Experimentally, Gd2CuO4 (I4/mmm) has an optical gap of 1.36 eV.
Q: What does HSE give for Gd2CuO4 in I4/mmm?
A: The theoretical band gap Eg is 2.5 eV.

In experiments on LiGaS2 (Pna21), the band gap is 4.15 eV.
Q: What does HISS give for β-NaFeO2-type LiGaS2 (at the r²SCAN equilibrium geometry)?
A: The theoretical band gap Eg is 4.8 eV.

Q: What does r²SCAN-L give for alpha-BeCl2 in Ibam?
A: The theoretical band gap Eg is 7.0 eV.

Task: estimate the PBE0 result for LiN3 in C2/m.
Answer: theoretical band gap Eg 5.8 eV

Task: estimate the rVV10 result for K2AgVS4 in Fddd.
Answer: theoretical band gap Eg 1.2 eV

When YbAs (Fm-3m) is measured, the band gap is 0 eV (a metal, no gap).
Task: estimate the r²SCANh result for rock-salt YbAs.
Answer: theoretical band gap Eg 0.0 eV

As measured, Ba2InSbSe5 (Cmc21) has a band gap of 1.92 eV (powder).
Q: What does LC-ωPBE give for Ba2InSbSe5 in Cmc21 (using the r2SCAN-rVV10 relaxed structure)?
A: The theoretical band gap Eg is 5.6 eV.

Q: What does G₀W₀@r²SCAN give for KZn4(BO3)3 in P2/c (at the r²SCAN equilibrium geometry)?
A: The theoretical band gap Eg is 5.9 eV.

Experiment gives GaV4Se8 (F-43m) a band gap of 0.17 eV (cubic lacunar spinel, single crystal, 300 K, infrared reflectivity).
Task: estimate the HSE result for lacunar spinel GaV4Se8 in F-43m (on the r2SCAN structure).
Answer: theoretical band gap Eg 0.4 eV

In the lab, TlS (I4/mcm) shows a band gap of 1.1 eV (single crystal).
Q: What does B3LYP give for tetragonal TlS in I4/mcm?
A: The theoretical band gap Eg is 2.2 eV.

Task: estimate the revPBE result for tetragonal Na3SbS4 in P-421c.
Answer: theoretical band gap Eg 2.0 eV

In the lab, In2Te3 (α, F-43m) shows a band gap of 1.1 eV (298 K).
Q: What does G₀W₀@r²SCAN give for In2Te3 in Imm2 (on the r2SCAN+rVV10 structure)?
A: The theoretical band gap Eg is 1.1 eV.

In the lab, GaN (P63mc) shows a band gap of 3.51 eV (wurtzite, 2 K).
Q: What does OFR2 give for wurtzite GaN?
A: The theoretical band gap Eg is 1.8 eV.

Task: estimate the r²SCAN0 result for body-centered cubic Ag3PO4 (at the r²SCAN equilibrium geometry).
Answer: theoretical band gap Eg 2.8 eV

Task: estimate the DFT-LDA result for Yb-211 (BaYb2CuO5).
Answer: theoretical band gap Eg 0.0 eV

In experiments on Cs3Bi2I6Cl3 (P-3m1), the band gap is 2.07 eV.
Q: What does B3LYP give for Cs3Bi2I6Cl3 in P-3m1 (remark: it relaxed far from the starting structure)?
A: The theoretical band gap Eg is 3.4 eV.